Computed values

Ge2SbGaTe5 (space group P3m1) | vdW-DF-cx | density of states N(E) averaged over approximately EF ± 0.2 eV: 0.276 states/eV per atom
Te₂SeO₉ (space group P3̄m1), P = 12 GPa | PBE | V/N: 12.5 Å³ per atom
L12 NbIr₃ | r2SCAN | formation energy: -0.69 eV atom⁻¹
ZrSe₂, two-dimensional crystal | CHGNet 0.3.0 (machine-learned potential) | average in-plane Young's modulus of the sheet: 23.04 N/m
WMo3S6Se2 (space group Cm), +3% biaxial strain in the (100) plane | r2SCAN+D3(BJ) | longest center-to-vertex distance in the W coordination polyhedron: 2.545 Å | εzz (z normal to the (100) plane): -1.134 %
AgAlO₂ (space group P6₃/mmc), +1.5% equibiaxial strain in (0001) | WC | elastic strain energy: 5.466 meV atom⁻¹ | mean in-plane normal stress in the tension-positive convention: 4.988 GPa
zinc-blende SiGe (space group F-43m), -2% uniaxial strain along [111] | PBEsol | calculated smallest direct gap: 1.491 eV
SnBiSbS₄ (space group I4̄m2), P = 3 GPa | HSE06 | calculated band gap: 0.00 eV
GaSe, two-dimensional crystal, +1% uniaxial strain along the shortest lattice vector | PBEsol | minimum optical phonon frequency ω_min at the Γ point (imaginary modes negative): 53.28 cm-1
Zn3As2S2Cl8 (space group C2/m) | PBEsol | mass density: 2.852 g/cm^3 | ⟨dNN⟩: 2.335 Å | cell parameter a: 12.09 Å | lattice parameter b: 7.184 Å | lattice parameter c: 9.501 Å | cell angle beta (conventional cell): 101.7 °
ordered NbWAs₁.₅P₂.₅ (space group Cm) | PET-OMat-S (machine-learned potential) | bulk modulus: 139 GPa
GdS (space group Fm-3m), +3% biaxial strain in the (11-20) plane | PBEsol | mass density: 7.190 g/cm^3 | ⟨dNN⟩: 2.774 Å | minimum first-shell distance around Gd: 2.774 Å | longest center-to-vertex distance in the Gd coordination polyhedron: 2.843 Å | εzz (z normal to the (112̄0) plane): -2.062 %; vs measured: unstrained GdS (cubic, Fm-3m): density = 7.26 g/cm³
ordered WS₀.₅Se₁.₅ (space group P3m1) | HSE06@PBE | calculated smallest direct gap: 1.761 eV
zinc-blende GaN, under uniaxial strain of +2.4% in the [001] direction | r2SCAN+rVV10 | V/N: 11.4 Å³ per atom; vs measured: unstrained GaN (P63mc): volume = 11.52 Å³/atom (diffraction)
MgMnO2 (space group Cm) | SCAN (remark: not the ground state) | net magnetic moment μ: 1.25 μB per atom
Zn₃GeO₄ (space group R3m) | rev-vdW-DF2 | formation energy: -1.40 eV atom⁻¹